Calculated properties

Formula & Symmetry & Theory & Volume per atom [Å^3/atom] & experimental value \\
\hline
CuHfSn & P6$_3$/mmc, No. 194 & r2SCAN meta-GGA & 18.5 & - \\
Li$_2$Nb$_7$O$_{11}$ & P$\bar{3}$m1, No. 164 & r2SCAN meta-GGA & 11.8 & - \\
CaAl2P2 & P63/mmc & HSE06 hybrid DFT & 21.3 & - \\
CrFeLu$_2$Si$_4$ & Amm2, No. 38 & r2SCAN meta-GGA & 16.1 & - \\
Mn$_2$Na$_3$O$_{12}$Sb$_3$ & P1, No. 1 & r2SCAN+U & 12.1 & - \\
Mn$_2$O$_4$Sr & Ama2, No. 40 & PBE+U & 12.3 & - \\
F$_7$RbSc$_2$ & P4/mmm, No. 123 & r2SCAN meta-GGA & 17.3 & - \\
Na$_2$Se$_2$Sn & P$\bar{3}$m1, No. 164 & HSE06 hybrid DFT & 26.7 & - \\
SnTeTh & P4/nmm, No. 129 & r2SCAN meta-GGA & 30.0 & - \\
CdLi$_2$O$_2$ & Fdd2, No. 43 & r2SCAN meta-GGA & 10.7 & - \\
murdochite-type Mg$_6$MnO$_8$ & - & r2SCAN meta-GGA & 9.8 & - \\
InRbSe$_6$Sn$_2$ & P1, No. 1 & r2SCAN meta-GGA & 32.6 & - \\
As$_2$Au$_3$KNa$_2$ & R$\bar{3}$m, No. 166 & r2SCAN meta-GGA & 24.0 & - \\
BiBrO$_2$Sr & Cmcm, No. 63 & r2SCAN+rVV10 & 20.7 & volume 20.88 Å³/atom (diffraction) \\
I$_3$Si & R$\bar{3}$, No. 148 & r2SCAN+D4 & 42.5 & volume 40.90 Å³/atom (173 K, diffraction) \\
BaC$_2$O$_6$Zn & R$\bar{3}$c, No. 167 & r2SCANh & 12.3 & - \\